Computed values

At the PET-OMAD-S (machine-learned potential) level, LiRhAl2 in Fm-3m (on the lattice of LiRhGa2) shows a Hill shear modulus of 55.18 GPa, a polycrystalline Young's modulus (Hill) of 142.6 GPa, a single-crystal elastic constant C11 of 146.0 GPa, a single-crystal elastic constant C12 of 98.78 GPa, a single-crystal elastic constant C44 of 96.28 GPa and a Poisson's ratio (Voigt–Reuss–Hill average) of 0.292.
According to PBE+U, MgCoF4 in Cmmm has a mean atomic volume of 11.9 Å³/atom.
According to GGA-PBE, ordered In0.5Ga0.5As in P3m1, No. 156 has a formation energy of -0.26 eV atom⁻¹.
According to r²SCAN+rVV10, YScTa2O8 in C2, No. 5 (at the lattice parameters of YLuTa2O8) has a calculated band gap of 4.21 eV.
At the PBEsol0 level, PbZnSSe in R3m (on the lattice of PbCdSSe) shows a calculated minimum vertical band gap of 2.643 eV.
According to GGA-PBE, cubic perovskite CaSnO3 in Pm-3m has a lowest Γ-point phonon frequency excluding acoustic modes (imaginary reported as negative) of -132.2 cm^-1.
According to GGA-PBE, RbSrLaTeO6 in F-43m, No. 216 (at 4.5 GPa) has a lattice parameter a of 8.519 Å, a theoretical density of 5.754 g/cm^3, a nearest-neighbor distance averaged over all atoms of 2.193 Å, a shortest Sr nearest-neighbour distance of 3.018 Å, a maximum distance from Sr to its first-shell neighbors of 3.018 Å and a relative volume change of -3.563 %.
At the SCAN level, MoRu2Ir2Al4 in P3m1, No. 156 shows a mean atomic volume of 16.4 Å³/atom.
According to MACE-MPA-0 (machine-learned potential), ordered Cd0.5Zn0.5Se in R3m, No. 160 has a bulk modulus B0 of 46 GPa.
According to MACE-MPA-0 (machine-learned potential), Sc2InN3 in P-3m1, No. 164 has a bulk modulus B0 of 175 GPa.
According to GGA-PBE, MgCdCo4O6 in P3m1 has a mean atomic volume of 12.6 Å³/atom.
According to r2SCAN meta-GGA, TiMo3N4 in P-6m2 (+3% biaxial strain in the (11-20) plane) has a mean atomic volume of 10.4 Å³/atom.
At the GGA-PBEsol level, VNbC2 in P4/mmm, No. 123 shows a DOS near EF (about ±0.2 eV) of 0.508 states/eV per atom, an average electron speed at the Fermi level of 5.178 10⁵ m/s, a Hill shear modulus of 215.8 GPa, a polycrystalline Young's modulus (Hill) of 528.3 GPa, a single-crystal elastic constant C11 of 596.6 GPa and a single-crystal elastic constant C12 of 232.6 GPa.
According to DFT-LDA, CoFePt2Ni4 in Pmmm, No. 47 (under biaxial strain of +0.8% in the (001) plane) has a net spin moment of 0.95 μB/atom.
According to PET-OMAD-S (machine-learned potential), In4N3As in Amm2 (+1% biaxial strain in the (010) plane) has a strain energy of 1.708 meV/atom and a half-trace of the in-plane stress tensor (compression negative) of 1.486 GPa.
According to revTPSS, WAl2 in Fm-3m, No. 225 has a mean atomic volume of 18.5 Å³/atom.
At the GGA-PBEsol level, Ge2Sc2SeTe4 in Cm shows a polycrystalline shear wave velocity of 2.264 km s⁻¹ and a Debye temperature (elastic) of 249.1 K.
According to GGA-PBEsol, a sheet of MoS2 (molybdenum disulphide) (+1.6% in-plane biaxial strain) (remark: without LO-TO splitting) has a highest-frequency Γ mode without LO–TO splitting of 465 cm^-1.
According to GGA-PBE, a sheet of CdI2 (cadmium iodide) has a calculated band gap of 2.51 eV.
When Si3N4 (amorphous) is measured, the electron mass is 0.5 m_e (film, approximate value). According to GGA-PBE, beta-silicon nitride (under biaxial strain of -1% in the (0001) plane) has an average electron effective mass of 0.50 m0.
According to r2SCAN meta-GGA, Cr3Re7 in P3m1 has a mean atomic volume of 13.9 Å³/atom.
At the r2SCAN meta-GGA level, ReSTe in P63mc shows a DOS near EF (about ±0.2 eV) of 0.743 states/eV per atom.
Experimentally, Na2S (Fm-3m) has a volume of 23.39 Å³/atom (diffraction). According to r2SCAN meta-GGA, Na2S (sodium sulphide) in P6_3/mmc, No. 194 has a mean atomic volume of 20.0 Å³/atom.
At the GGA-PBE level, LaScS3 in Pnma (-2.25% biaxial strain in the (010) plane) shows an average electron effective mass of 0.51 m0.